Crystal; Space group; System; Theory; Remark; Result; experiment
Co2NiIn3; P4/mmm; -; BEEF-vdW; -; "DOS within ~0.4 eV of EF 0.736 states/eV per atom; spin polarization near the Fermi level -21.23 %; highest spin magnetic moment among all atomic sites 0.763 Bohr magnetons"; -
CaYSn2; Amm2; -; PBEsol; without LO-TO splitting; ω_max(Γ) 198 cm⁻¹; -
YKSTe; R3m; -; optPBE-vdW; -; calculated electronic band gap 1.46 eV; -
HfTa2W3C6; P4mm; -; PBEsol; -; incompressibility 349 GPa; -
LaNiGe; I4_1md; -; r²SCAN; -; "e-ph resistivity at room temperature (I ∥ ab) 94.48 μΩ cm; phonon-limited electrical resistivity ρc at room temperature 140.4 μΩ cm; electron-phonon coupling strength λ 0.608; 300 K electron mean free path 2.548 nm"; -
Y2S2Se; Immm; -; PBEsol; -; formation enthalpy -2.07 eV per atom; -
ZrNb2W; P4/mmm; -; PBEsol+DMFT; -; "max. long-lived d moment (PM state) 0.119 Bohr magnetons; instantaneous d-shell moment (maximum over sites) 1.738 Bohr magnetons; quasiparticle mass enhancement 1.063"; -
titanium dioxide; Pmmn; -; MACE-MPA-0+D3(BJ) (machine-learned potential); -; formation enthalpy -3.16 eV per atom; TiO2 (phase not stated): formation enthalpy -909 kJ/mol, or -3.14 eV/atom (298 K)
RhCo5; P4/mmm; on the lattice of RhCu5; TM; -; magnetic moment 1.62 μ_B/atom; -
Pd3Al; I4/mmm; -; PBEsol; -; "DOS within ~0.2 eV of EF 0.498 states/eV per atom; mean Fermi speed 4.973 10⁵ m/s; polycrystalline shear modulus in the Voigt-Reuss-Hill approximation 46.81 GPa; E_VRH 129.8 GPa; elastic tensor component C11 212.1 GPa; elastic tensor component C12 178.3 GPa"; -
CoPt4Ni; P4/mmm; -; PBEsol; -; "elastic tensor component C13 203.7 GPa; elastic tensor component C33 346.2 GPa; elastic tensor component C44 124.7 GPa; highest spin magnetic moment among all atomic sites 1.998 Bohr magnetons; ν_VRH 0.318; longitudinal sound speed in the polycrystalline material 4.743 km/s"; -
BaMgW2O8; I-4m2; -; r²SCAN; -; minimum optical phonon frequency ω_min at the Γ point (imaginary modes negative) -170.1 cm⁻¹; -
CaAg2S2; I4_1/amd; -; PBEsol; doubtful; harmonic average of the effective mass of holes over crystal directions 0.325 mₑ; -
BSiPN4; R3; -; PBEsol; -; "harmonic average of the effective mass of holes over crystal directions 1.140 mₑ; polycrystalline shear modulus in the Voigt-Reuss-Hill approximation 84.96 GPa; E_VRH 225.1 GPa; elastic tensor component C11 442.8 GPa; elastic tensor component C12 123.0 GPa"; -
In3GaAlN5; Cm; -; PBEsol; -; minimum optical phonon frequency ω_min at the Γ point (imaginary modes negative) 83.23 cm⁻¹; -
CaHSCl; P63mc; on the lattice of SrHSCl; PBEsol; without LO-TO splitting; ω_max(Γ) 2614 cm⁻¹; -
Cd3Zn3S2Se4; P3m1; -; r²SCAN; -; volume 24.6 Å³/atom; -
NiTeSe4; P-1; -; PBEsol+DMFT; -; "max. long-lived d moment (PM state) 0.185 Bohr magnetons; instantaneous d-shell moment (maximum over sites) 1.109 Bohr magnetons; quasiparticle mass enhancement 1.161"; -
lithium platinate; C2/m; -; B3LYP; -; calculated electronic band gap 4.04 eV; band gap 2.3 eV (UV-visible reflectance)
LaGa3Al4; P4/mmm; -; PET-OMat-S (machine-learned potential); -; volume 20.3 Å³/atom; -
ScHfB4; Immm; -; r²SCAN; -; "theoretical density 7.427 g cm⁻³; mean nearest-neighbour (NN) spacing 2.046 Å; cell parameter a 3.137 Å; b lattice parameter 5.440 Å; c 6.988 Å; average nearest-neighbor distance at the 12-coordinate Hf site 2.518 Å"; -
Mg2Cd3S5; R3m; at 0.5 GPa; r²SCAN; without LO-TO splitting; ω_max(Γ) 396 cm⁻¹; -
Rb2VCl3F; Immm; +1.6% uniaxial strain along [001]; PBE0-1/3; not the ground state; highest spin magnetic moment among all atomic sites 2.696 Bohr magnetons; -
Mg3ZnSe4; Amm2; -; PET-OMat-S (machine-learned potential); -; formation enthalpy -1.11 eV per atom; -
Mg2AgInSe4; I-42m; -0.75% biaxial strain in the (100) plane; PBEsol; doubtful; εs 9.2; -
NbPtCu2; P4/mmm; -; PBEsol; -; volume 14.1 Å³/atom; -
Ba3PbSn2O9; P-3m1; -; SevenNet-0 (machine-learned potential); -; "polycrystalline shear modulus in the Voigt-Reuss-Hill approximation 71.62 GPa; E_VRH 179.5 GPa; elastic tensor component C11 215.4 GPa; elastic tensor component C12 73.05 GPa; elastic tensor component C13 75.34 GPa; elastic tensor component C33 211.8 GPa"; -
TaFePtPd; I-4m2; +2% biaxial strain in the (001) plane; HSEsol; -; volume 14.8 Å³/atom; -
Pb2Sn2Te2SSe; Cm; -; r²SCAN; doubtful; harmonic average of the effective mass of holes over crystal directions 0.134 mₑ; -
ScInN2; P3m1; -4.5% uniaxial strain along [1-100]; WC; -; calculated electronic band gap 1.20 eV; -
AgNi2Au2Sn; Imm2; -; rMS-RPBEl; -; formation enthalpy 0.05 eV per atom; -
NaLaRuH6; F-43m; -; PBEsol; -; "harmonic average of the effective mass of holes over crystal directions 2.771 mₑ; polycrystalline shear modulus in the Voigt-Reuss-Hill approximation 35.84 GPa; E_VRH 90.17 GPa; elastic tensor component C11 113.6 GPa; elastic tensor component C12 36.38 GPa"; -